Calculated properties

In the lab, GeTe (R3m) shows a Poisson's ratio of 0.27 (resonant ultrasound spectroscopy at room temperature), a longitudinal speed of sound of 2.98 km/s (polycrystal, 300 K, resonant ultrasound) and a transverse speed of sound of 1.959 km/s (rhombohedral, ceramic, 300 K, ultrasonic flaw detector). At the PW91 level, alpha-GeTe [R3m] shows an elastic constant C13 of 18.66 GPa, an elastic constant C33 of 37.07 GPa, an elastic constant C44 of 25.18 GPa, a Poisson's ratio (Hill average) of 0.212, a longitudinal speed of sound in a polycrystal of 3.321 km/s and a transverse speed of sound in a polycrystal of 2.008 km/s. At the PBEsol level, Al₂PAs [R3m] shows an elastic constant C13 of 42.18 GPa, an elastic constant C33 of 153.4 GPa, an elastic constant C44 of 37.42 GPa, a Poisson's ratio (Hill average) of 0.273, a Vickers hardness (empirical estimate) of 6.417 GPa and a longitudinal speed of sound in a polycrystal of 6.659 km/s. According to PBE+D3(BJ), Al2SeS [P-6m2] has an elastic constant C13 of 9.58 GPa, an elastic constant C33 of 36.53 GPa and an elastic constant C44 of 9.23 GPa. At the PBE level, B₂NP [P3m1] shows an elastic constant C13 of 55.38 GPa, an elastic constant C33 of 643.7 GPa and an elastic constant C44 of 166.8 GPa. At the PBEsol level, NbAlO₄ [I-4m2] shows an elastic constant C13 of 129.1 GPa, an elastic constant C33 of 222.8 GPa, an elastic constant C44 of 51.04 GPa, a Poisson's ratio (Hill average) of 0.339, a longitudinal speed of sound in a polycrystal of 7.834 km/s and a transverse speed of sound in a polycrystal of 3.864 km/s. At the PBEsol level, InB2AlN4 [P3m1] shows an elastic constant C13 of 110.1 GPa, an elastic constant C33 of 610.6 GPa and an elastic constant C44 of 83.56 GPa. According to PBE, Zn₂SeTe [P3m1] has an elastic constant C13 of 26.21 GPa, an elastic constant C33 of 95.84 GPa, an elastic constant C44 of 19.77 GPa, a Poisson's ratio (Hill average) of 0.290, a longitudinal speed of sound in a polycrystal of 3.878 km/s and a transverse speed of sound in a polycrystal of 2.109 km/s. According to optB88-vdW, ReSTe [R3m] has an elastic constant C13 of 26.67 GPa, an elastic constant C33 of 60.37 GPa and an elastic constant C44 of 16.33 GPa. Experiment gives Ir (Fm-3m) a longitudinal speed of sound of 5.444 km/s (298 K, quasi-isotropic). Experiment gives Ir (fcc, Fm-3m) a Poisson's ratio of 0.26 (298 K, annealed) and a transverse speed of sound of 3050 m/s. According to r2SCAN, hcp Ir has an elastic constant C13 of 255.0 GPa, an elastic constant C33 of 641.1 GPa, an elastic constant C44 of 103.5 GPa, a Poisson's ratio (Hill average) of 0.319, a longitudinal speed of sound in a polycrystal of 5.125 km/s and a transverse speed of sound in a polycrystal of 2.645 km/s. At the r2SCAN+D3(BJ)-ATM level, Al2AsSb [P3m1] shows an elastic constant C13 of 33.57 GPa, an elastic constant C33 of 133.7 GPa, an elastic constant C44 of 33.12 GPa, a Poisson's ratio (Hill average) of 0.259, a Vickers hardness (empirical estimate) of 5.691 GPa and a longitudinal speed of sound in a polycrystal of 5.355 km/s. Experiment gives ZnO (P63mc) a C13 of 101.3 GPa (hexagonal, single crystal, 293 K, ultrasonic), a C33 of 210.9 GPa (zincite, single crystal, 298 K), a C44 of 42.47 GPa (hexagonal, single crystal, 298 K), a Poisson's ratio of 0.351 (ceramic, 298 K, 0.5% porosity), a longitudinal speed of sound of 6.4 km/s (zincite) and a transverse speed of sound of 2.95 km/s (zincite). At the PBEsol level, ZnO shows an elastic constant C13 of 110.3 GPa, an elastic constant C33 of 213.8 GPa, an elastic constant C44 of 36.28 GPa, a Poisson's ratio (Hill average) of 0.372, a longitudinal speed of sound in a polycrystal of 5.928 km/s and a transverse speed of sound in a polycrystal of 2.674 km/s. According to PBE+D3(BJ), Al₄Se₃S [P3m1] has an elastic constant C13 of 9.50 GPa, an elastic constant C33 of 36.90 GPa and an elastic constant C44 of 8.40 GPa. According to PBEsol, AsCuS2 [P3m1] has an elastic constant C13 of 63.58 GPa, an elastic constant C33 of 156.5 GPa, an elastic constant C44 of 33.75 GPa, a Poisson's ratio (Hill average) of 0.313, a longitudinal speed of sound in a polycrystal of 5.464 km/s and a transverse speed of sound in a polycrystal of 2.849 km/s. According to PBE, TaWC₂ [P4/mmm] (at the lattice parameters of NbTaC₂) has an elastic constant C13 of 110.8 GPa, an elastic constant C33 of 666.4 GPa, an elastic constant C44 of 154.9 GPa, a Poisson's ratio (Hill average) of 0.242, a longitudinal speed of sound in a polycrystal of 6.151 km/s and a transverse speed of sound in a polycrystal of 3.590 km/s. At the PBEsol level, ZnHgS₂ [P3m1] shows an elastic constant C13 of 47.82 GPa, an elastic constant C33 of 127.8 GPa, an elastic constant C44 of 19.80 GPa, a Poisson's ratio (Hill average) of 0.349, a longitudinal speed of sound in a polycrystal of 3.947 km/s and a transverse speed of sound in a polycrystal of 1.901 km/s. According to r2SCAN, SnAlBa [P-6m2] has an elastic constant C13 of 18.29 GPa, an elastic constant C33 of 59.18 GPa, an elastic constant C44 of 29.78 GPa, a Poisson's ratio (Hill average) of 0.200, a longitudinal speed of sound in a polycrystal of 4.129 km/s and a transverse speed of sound in a polycrystal of 2.528 km/s. According to PBEsol, GaIn₂Lu [P4/mmm] has an elastic constant C13 of 52.85 GPa, an elastic constant C33 of 99.44 GPa, an elastic constant C44 of 35.00 GPa, a Poisson's ratio (Hill average) of 0.300, a longitudinal speed of sound in a polycrystal of 3.469 km/s and a transverse speed of sound in a polycrystal of 1.854 km/s. At the PBE level, Li2NbBiO6 [R-3] shows an elastic constant C13 of 83.96 GPa, an elastic constant C33 of 191.0 GPa, an elastic constant C44 of 86.13 GPa, a Poisson's ratio (Hill average) of 0.241, a longitudinal speed of sound in a polycrystal of 6.069 km/s and a transverse speed of sound in a polycrystal of 3.545 km/s. In the lab, NbN (hexagonal epsilon-NbN, P63/mmc) shows a Poisson's ratio of 0.272 (ceramic, 300 K, ultrasonic interferometry), a longitudinal speed of sound of 8.77 km/s (ceramic, 300 K, ultrasonic interferometry) and a transverse speed of sound of 4.91 km/s (ceramic, 300 K, ultrasonic interferometry). At the r2SCAN level, anti-NiAs-type NbN (initially P63/mmc) shows an elastic constant C13 of 162.8 GPa, an elastic constant C33 of 670.6 GPa, an elastic constant C44 of 210.9 GPa, a Poisson's ratio (Hill average) of 0.233, a longitudinal speed of sound in a polycrystal of 8.647 km/s and a transverse speed of sound in a polycrystal of 5.102 km/s. At the PBEsol level, MgZn4O5 [R3m] shows an elastic constant C13 of 93.93 GPa, an elastic constant C33 of 226.5 GPa and an elastic constant C44 of 34.90 GPa. According to LDA, GaAl₄ScN₆ [P3m1] has an elastic constant C13 of 117.6 GPa, an elastic constant C33 of 338.2 GPa and an elastic constant C44 of 66.46 GPa. At the PBE level, B₂Te₅ [I4/m] shows an elastic constant C13 of 6.82 GPa, an elastic constant C33 of 100.2 GPa, an elastic constant C44 of 14.58 GPa, a Poisson's ratio (Hill average) of 0.117, a longitudinal speed of sound in a polycrystal of 2.759 km/s and a transverse speed of sound in a polycrystal of 1.817 km/s. At the rVV10 level, YI [P-3m1] shows an elastic constant C13 of 11.45 GPa, an elastic constant C33 of 45.28 GPa, an elastic constant C44 of 7.06 GPa and a Poisson's ratio (Hill average) of 0.326. At the PBEsol level, ScMgSe₂I [I-4m2] shows an elastic constant C13 of 40.76 GPa, an elastic constant C33 of 90.19 GPa, an elastic constant C44 of 10.35 GPa, a Poisson's ratio (Hill average) of 0.370, a longitudinal speed of sound in a polycrystal of 3.857 km/s and a transverse speed of sound in a polycrystal of 1.751 km/s. According to PBE, Nb₃W [P4/mmm] (at the lattice parameters of WMo₃) has an elastic constant C13 of 227.8 GPa, an elastic constant C33 of 410.7 GPa, an elastic constant C44 of 45.72 GPa, a Poisson's ratio (Hill average) of 0.401, a longitudinal speed of sound in a polycrystal of 5.527 km/s and a transverse speed of sound in a polycrystal of 2.246 km/s. At the PBEsol level, GeSi₁₁ [P3m1] shows an elastic constant C13 of 42.93 GPa, an elastic constant C33 of 188.8 GPa, an elastic constant C44 of 55.11 GPa, a Poisson's ratio (Hill average) of 0.229, a Vickers hardness (empirical estimate) of 9.183 GPa and a longitudinal speed of sound in a polycrystal of 8.140 km/s. According to PBEsol, Ge₇SeTe₆ [R3] has an elastic constant C13 of 24.19 GPa, an elastic constant C33 of 48.02 GPa, an elastic constant C44 of 34.08 GPa, a Poisson's ratio (Hill average) of 0.215, a longitudinal speed of sound in a polycrystal of 3.631 km/s and a transverse speed of sound in a polycrystal of 2.187 km/s. At the PBEsol level, ZnSiN₂ [P3m1] shows an elastic constant C13 of 90.85 GPa, an elastic constant C33 of 401.6 GPa, an elastic constant C44 of 73.00 GPa, a Poisson's ratio (Hill average) of 0.281, a longitudinal speed of sound in a polycrystal of 8.006 km/s and a transverse speed of sound in a polycrystal of 4.421 km/s. According to PBE+D3(BJ), TiAsCl [P3m1] has an elastic constant C13 of 10.95 GPa, an elastic constant C33 of 49.77 GPa and an elastic constant C44 of 14.04 GPa. At the PBE level, InTaS₂ [P-6m2] shows an elastic constant C13 of 6.12 GPa, an elastic constant C33 of 104.5 GPa, an elastic constant C44 of 8.34 GPa and a Poisson's ratio (Hill average) of 0.288. According to PBEsol, K₅Cl₄I [R-3m] has an elastic constant C13 of 13.10 GPa, an elastic constant C33 of 24.45 GPa, an elastic constant C44 of 13.38 GPa, a Poisson's ratio (Hill average) of 0.272, a longitudinal speed of sound in a polycrystal of 3.520 km/s and a transverse speed of sound in a polycrystal of 1.970 km/s. At the r2SCAN level, GaScYN₃ [P3m1] shows an elastic constant C13 of 95.78 GPa, an elastic constant C33 of 396.9 GPa, an elastic constant C44 of 83.86 GPa, a Poisson's ratio (Hill average) of 0.316, a longitudinal speed of sound in a polycrystal of 7.286 km/s and a transverse speed of sound in a polycrystal of 3.777 km/s.